DFT results

| Formula | Space group | Case | Method | Remark | Result | lab value |
|---|---|---|---|---|---|---|
| Fe<sub>3</sub>Se<sub>4</sub> | Fd-3m, no. 227 | at 5 gigapascals | PBEsol+SOC | doubtful: the run may have ended in a false, metastable or unconverged electronic or spin state | D(E) averaged from about 0.4 eV below to about 0.4 eV above E<sub>F</sub> 1.334 states/eV per atom; largest local spin magnetic moment μ<sub>spin</sub> 0.689 μ_B; maximum on-site orbital magnetic moment (absolute value) 0.033 μ_B | Fe3Se4 (monoclinic Cr3S4 type, C2/m) at ambient pressure: ordered moment = 2.27 μB (powder, for Fe, 4.2 K, neutron diffraction) |
| Pb2Sn3HgTe6 | Cm | - | GGA-PBEsol | - | D(E) averaged from about 0.4 eV below to about 0.4 eV above E<sub>F</sub> 0.305 states/eV per atom; arithmetic mean of the Voigt and Reuss shear moduli 19.02 GPa; VRH Young's modulus 50.23 GPa; ν<sub>H</sub> 0.320; longitudinal acoustic velocity (polycrystalline average) 3.053 km/s; isotropic aggregate V<sub>S</sub> 1.570 km/s | - |
| TiTa<sub>4</sub>VC<sub>6</sub> | P-3m1, no. 164 | - | HSE | - | D(E) averaged from about 0.4 eV below to about 0.4 eV above E<sub>F</sub> 0.289 states/eV per atom | - |
| GaAgTi | Amm2, no. 38 | with the lattice vectors of ScAgGa | MS-B86bl | - | D(E) averaged from about 0.4 eV below to about 0.4 eV above E<sub>F</sub> 0.837 states/eV per atom | - |
| CoPd<sub>5</sub> | P4/mmm, no. 123 | with the lattice vectors of Rh<sub>5</sub>Co | r²SCAN | - | D(E) averaged from about 0.4 eV below to about 0.4 eV above E<sub>F</sub> 1.194 states/eV per atom; highest phonon frequency at q = 0 for the cell used in the calculation 286.3 cm-1; largest local spin magnetic moment μ<sub>spin</sub> 2.225 μ_B | - |
| In<sub>2</sub>AuAgZr<sub>8</sub> | C2/m, no. 12 | biaxially strained by +3% in the (001) plane | OFR2 | - | D(E) averaged from about 0.4 eV below to about 0.4 eV above E<sub>F</sub> 0.994 states/eV per atom; mean in-plane stress (negative in compression) 1.596 GPa | - |
| ordered BaHf<sub>0.5</sub>Ti<sub>0.5</sub>RhP<sub>2</sub> | C222, no. 21 | - | r2SCAN+SOC | - | D(E) averaged from about 0.4 eV below to about 0.4 eV above E<sub>F</sub> 0.410 states/eV per atom | - |
| Pt<sub>2</sub>B | P4/mmm, no. 123 | - | MS-B86bl | - | D(E) averaged from about 0.4 eV below to about 0.4 eV above E<sub>F</sub> 0.269 states/eV per atom | - |
| Al<sub>5</sub>Rh | I4/mcm, no. 140 | - | HSEsol | - | D(E) averaged from about 0.4 eV below to about 0.4 eV above E<sub>F</sub> 0.238 states/eV per atom | - |
| Y<sub>3</sub>MgO | Pm-3m, no. 221 | - | GGA-PBEsol | - | D(E) averaged from about 0.4 eV below to about 0.4 eV above E<sub>F</sub> 0.728 states/eV per atom; arithmetic mean of the Voigt and Reuss shear moduli 50.53 GPa; VRH Young's modulus 123.3 GPa; highest phonon frequency at q = 0 for the cell used in the calculation 370.4 cm-1; ν<sub>H</sub> 0.220; longitudinal acoustic velocity (polycrystalline average) 5.487 km/s | - |
| AuNbTiMn | Cmm2, no. 35 | - | GGA-PBEsol | - | D(E) averaged from about 0.4 eV below to about 0.4 eV above E<sub>F</sub> 0.848 states/eV per atom; spin polarization P close to the Fermi level -23.17 %; largest local spin magnetic moment μ<sub>spin</sub> 2.624 μ_B | - |
| HfZr2Rh6Ga3 | Immm | - | HSE | - | D(E) averaged from about 0.4 eV below to about 0.4 eV above E<sub>F</sub> 0.227 states/eV per atom | - |